Simulation summary

formula  symmetry  case  method  remark  result  measured
SrCd2Ge2  I4/mmm  neutral C interstitial, 25-atom cell  OFR2  -  density of states within about 0.4 eV of the Fermi level 0.331 states/eV per atom  -
MoZnInF6  P312  neutral In interstitial, 27-atom supercell  RS-DDH  doubtful  net spin moment of the cell 8 μB  -
Cu2Cr3SbS8  R-3m  substitutional Zn impurity at the Cu site, 1 out of 4  r2SCAN  -  density of states within about 0.4 eV of the Fermi level 0.113 states/eV per atom; spin polarisation near the Fermi level -1.20 %; net spin moment of the cell 17 μB; largest spin moment on one atom 2.983 μB  -
MgHg2Se3  Cm  -  HSE06  -  formation energy -0.67 eV per atom  -
Ga2AlN3  Pm  -  r2SCANh  -  theoretical widest gap near the Fermi level 3.607 eV; theoretical gap between filled and empty levels 3.607 eV  Ga2AlN3 (alloy, P63mc): band gap 4.09 eV (film, photoluminescence peak)
Pd2Cu3Ga8(010)  Cmmm  d_slab = 12.3 Å  PBEsol  -  surface energy 1.23 J/m²  -
Ru2Cu3Pt5Al4  Amm2  -  rev-vdW-DF2  doubtful: it includes the strain energy of another functional's geometry  energy of mixing from RuCu4Al2 and RuPt4Al2 in the I4mm structure -118.9 meV/atom  -
PtSi(100)  I4/mcm  d_slab = 8.2 Å  SevenNet-l3i5 (machine-learned potential)  -  surface energy 1.17 J/m²  -
Ag2GeSiS4(010)  Pmn21  d_slab = 12.8 Å  LDA  -  theoretical smallest direct gap 1.867 eV  -
FePt8  -  (100) film, about 8 Å thick ({110} on the underlying cubic axes), with Cu for the outermost Pt  PBEsol  -  mean distance to the nearest neighbour 2.546 Å; height between the outermost atoms 6.453 Å; distance from a replaced site to the nearest atom of the rest of the film 2.494 Å  -
chalcopyrite InGaSb2(110)  -  d_slab = 6.7 Å  WC  doubtful: it includes the strain energy of another functional's geometry  surface energy 0.54 J/m²  -
CsYSnCl6  P312  substitutional Se impurity at the Cl site, Se doping level: 2.78%  r2SCAN0  -  theoretical widest gap near the Fermi level 2.483 eV; theoretical gap between filled and empty levels 2.149 eV; net spin moment of the cell 1 μB; largest spin moment on one atom 0.259 μB  -
SiGe  Cm  (010) surface, 3.9 Å film, hydrogen-capped  PBEsol  -  electron affinity 3.02 eV  -
MgGeSb2(11-20)  P3m1  d_slab = 8.9 Å  r2SCAN  -  ionization potential 4.92 eV  -
A15 Nb3Pt  -  -  WC  -  density of states within about 0.4 eV of the Fermi level 1.118 states/eV per atom  -
In5Ga2AsSb6  P1  neutral missing Sb atom (site 1 of 6), 28-atom cell, chemical potentials of the pure elements  PBEsol  doubtful  formation energy 2.39 eV  -
MgPd5Ag4(110)  P4/mmm  d_slab = 6.7 Å  r2SCAN  doubtful: the cells may differ in a second way, such as a distortion that only some of them made, so their differences needn't come from the stated change  mean distance to the nearest neighbour 2.699 Å; distance between the film's outermost nuclei 4.658 Å; shortest distance between two atoms 2.582 Å  -
MnFe4Ni5(110)  P4/m  d_slab = 11.7 Å  r2SCAN+rVV10  -  work function 4.22 eV  -
SnGe4(110)  I41/a  H-terminated 9.8 Å slab  r2SCAN  -  surface energy relative to the bulk and H2 molecules 0.477 J/m²  -
W2IrCo  P4/mmm  substitutional Ni impurity at the Co site, 1 out of 8  r2SCAN+rVV10  -  substitution energy -0.25 eV  -
Rh2NiIn3  P-3m1  -  r2SCAN  -  density of states within about 0.4 eV of the Fermi level 0.530 states/eV per atom  -
Yb2FeS4  I41/amd  substitutional Cu impurity at the Fe site, 1 out of 4  SevenNet-0 (machine-learned potential)  -  substitution energy 1.61 eV  -
ZrTiSe2Te2  -  2D sheet  LDA  -  work function 5.31 eV  -
Nb2Rh2In  I4/mmm  -  r2SCAN  -  volume 16.9 Å³ per atom  -
Pd3In2As  Cmc21  (100) surface, 11.6 Å film  PBEsol  -  mean distance to the nearest neighbour 2.546 Å; shortest distance between two atoms 2.426 Å  -
Fe3Sn  Pm-3m  -  LDA  -  density of states within about 0.2 eV of the Fermi level 0.994 states/eV per atom; mean Fermi velocity 2.255 10⁵ m/s; spin polarisation near the Fermi level -55.76 %; largest spin moment on one atom 2.163 μB  Fe3Sn (P63/mmc): ordered moment 2.27 μB (single crystal, for Fe, 2 K, SQUID saturation magnetisation per Fe)
alpha′-Ag3In  -  substitutional Rh impurity at the Ag site, 1 out of 24  TM  doubtful: it includes the strain energy of another functional's geometry  substitution energy -0.16 eV  -
SrAu2Ga  P63/mmc  -  PBEsol  -  formation energy -0.57 eV per atom  -
6H-ZnS  -  substitutional Se impurity at the S site (site 1 of 3), 1 out of 24  HSE06  -  theoretical widest gap near the Fermi level 3.217 eV; theoretical gap between filled and empty levels 3.217 eV  undoped ZnS (6H, P63mc): band gap 3.84 eV
NbW4Mo  Amm2  -  PBEsol  -  density of states within about 0.2 eV of the Fermi level 0.430 states/eV per atom; shear modulus (Hill average) 135.9 GPa; Young's modulus (Hill average) 352.9 GPa; Poisson's ratio (Hill average) 0.298; longitudinal speed of sound in a polycrystal 5.418 km/s; transverse speed of sound in a polycrystal 2.904 km/s  -
SrPbGeSe4  Ama2  -  r2SCAN  -  theoretical band gap 1.80 eV  -
P2S7  P-1  Cl substituting for S (site 3 of 7), 1 in 28  r2SCAN+D3(BJ)  -  net spin moment of the cell 1 μB; largest spin moment on one atom 0.354 μB  -